Simulation summary

DFT-HSE06 predicts that SrGeO2(OH)2 in Fdd2, no. 43 has a calculated Eg (direct) of 5.68 eV. DFT-HSE06 predicts that TlCaReO5 in Cmcm, no. 63 has a calculated Eg (direct) of 3.18 eV. DFT-HSE06 predicts that ErAuO2 in R-3m, no. 166 (remark: 4f levels left out) has a calculated Eg (direct) of 3.54 eV and a calculated Eg (with SOC) of 3.32 eV. r2SCANh predicts that BaAl2O4 in R-3m, no. 166 has a calculated Eg (direct) of 5.30 eV, a calculated density of 3.97 g/cc and a ΔE vs. competing phases of 88 meV per atom. Measurements on BaAl2O4 (P63) find an optical gap of 6.5 eV (roughly, at 10 K, by ultraviolet excitation spectroscopy, on a powder) and a density of 3.99 g/cm³. HSE06+D3 gives W2Mo7Se5S61 in P1, no. 1 a calculated Eg (direct) of 2.37 eV, a calculated Eg (with SOC) of 2.29 eV, a calculated density of 3.17 g/cc and a ΔE vs. competing phases of 41 meV per atom. r2SCAN+rVV10 predicts that Tl2HfO3 in Cmcm, no. 63 has a calculated Eg (direct) of 2.76 eV. DFT-HSE06 predicts that BaLa2Te4 in I-42d, no. 122 has a calculated Eg (direct) of 1.89 eV and a calculated Eg (with SOC) of 1.60 eV. DFT-HSE06 predicts that Gd4NiSi3O13 in P63 has a calculated Eg (direct) of 5.08 eV. DFT-HSE06 predicts that CsRbTlAlS4 in C2, no. 5 has a calculated Eg (direct) of 3.10 eV and a calculated Eg (with SOC) of 3.02 eV. DFT-HSE06 predicts that Dy2O3 in R-3m, no. 166 (remark: 4f levels left out) has a calculated Eg (direct) of 5.05 eV. Measurements on Dy2O3 (Ia-3) find a band gap of 4.8 eV. DFT-HSE06 predicts that K8HfMo6O24 in P2_1/c, no. 14 has a calculated Eg (direct) of 5.59 eV. r2SCAN+rVV10 predicts that AgHgCdTe3 in P-1, no. 2 has a calculated Eg (direct) of 0.46 eV. DFT-HSE06 predicts that ScGa3O6 in Cm, no. 8 has a calculated Eg (direct) of 4.57 eV and a calculated Eg (with SOC) of 4.56 eV. DFT-HSE06 predicts that LaPrF6 in P321, no. 150 (remark: 4f levels left out) has a calculated Eg (direct) of 9.86 eV. DFT-HSE06 predicts that InGa3O6 in Cm, no. 8 has a calculated Eg (direct) of 3.74 eV and a calculated Eg (with SOC) of 3.67 eV. As measured, (In0.25Ga0.75)2O3 (alloy) has a band gap of 4.55 eV (film). As measured, In0.5Ga1.5O3 (alloy, monoclinic beta-Ga2O3 type (dominant), C2/m) has a band gap of 4.55 eV (film). DFT-HSE06 gives Bi2TiO5 in P1, no. 1 a calculated Eg (direct) of 3.89 eV and a calculated Eg (with SOC) of 3.63 eV.